DFT (PBEsol) gives the (11-20) surface of CoPtCu (P3m1) (4.0 Å film) a work function φ of 4.95 eV.
HSE06 hybrid DFT gives a (11-20)-oriented CuPt-ordered In2AsSb surface (8.9 Å film) a calculated electronic band gap of 1.35 eV. In the lab, InAs0.50Sb0.50 (alloy, zinc blende, F-43m) shows a band gap of 0.11 eV (film, 5 K, magneto-infrared transmission).
DFT (PBEsol) predicts that a (001)-oriented MnP-type NiGe surface (5.7 Å film) has a work function φ of 4.40 eV.
PBE+D3(BJ) predicts that ilmenite KSbO3 has a calculated electronic band gap of 2.57 eV.
HSE06 hybrid DFT predicts that the (10-10) surface of wurtzite CdSe (P63mc) (7.6 Å film) has a calculated lowest direct bandgap of 2.212 eV. In experiments on bulk CdSe (P63mc), the band gap is 1.74 eV (300 K).
DFT-LDA predicts that a neutral tellurium vacancy (site 1 of 7) in GeGa2Sb2Te7 (P3m1, No. 156) (36-atom cell) (remark: doubtful: the average over energy may be far from the value at the Fermi level itself, and can even change the other way) has a density of states N(E) averaged over approximately E_F ± 0.4 eV of 0.339 states/eV per atom.
PBE+D3 predicts that a neutral O vacancy (site 1 of 3) in GeSi3O8 (C2/m) (36-atom cell, from the pure elements) (remark: doubtful: it includes the strain energy of another functional's geometry) has a defect formation enthalpy ΔH_f of 5.12 eV.
DFT-LDA predicts that LaIn3 (Pm-3m) has a density of states N(E) averaged over approximately E_F ± 0.2 eV of 0.540 states/eV per atom and a mean Fermi velocity ⟨v_F⟩ of 4.795 10⁵ m/s.
DFT (PBE) gives a neutral hafnium vacancy in Hf2CO (R-3m, No. 166) (28-atom cell) a density of states N(E) averaged over approximately E_F ± 0.4 eV of 0.248 states/eV per atom.
DFT (PBEsol) gives a (001)-oriented VPtNi surface (C2/c, No. 15) (4.3 Å film) a γ_surf of 2.23 J m-2.
PBE+D3(BJ) gives SnGeSiN4 (P21/m, No. 11) a calculated lowest direct bandgap of 1.855 eV.
MS2 predicts that 4H-ZnS has a calculated largest eigenvalue gap in the neighborhood of the Fermi level of 2.571 eV and a calculated HOMO-LUMO energy gap ΔE_HL of 2.571 eV. In experiments on it, the band gap is 3.85 eV (4H).
rev-vdW-DF2 gives a 2D form of Sn2SSe (remark: doubtful: the k-points may have missed a band edge, or a crossing of bands) an electron affinity χ of 3.41 eV.
DFT-LDA predicts that the (010) surface of ZrTiSi2 (Pmc21) (10.3 Å film) (remark: doubtful: it includes the strain energy of another functional's geometry) has a γ_surf of 2.69 J m-2.
DFT (PBEsol) gives a 2D form of Hf3Se5S a valence band maximum below the vacuum level of 5.71 eV.
SevenNet-0 (machine-learned potential) predicts that a substitutional cadmium impurity at the copper site in L12 AlCu3 (Pm-3m, No. 221) (1 in 24) has a substitutional energy of 0.63 eV.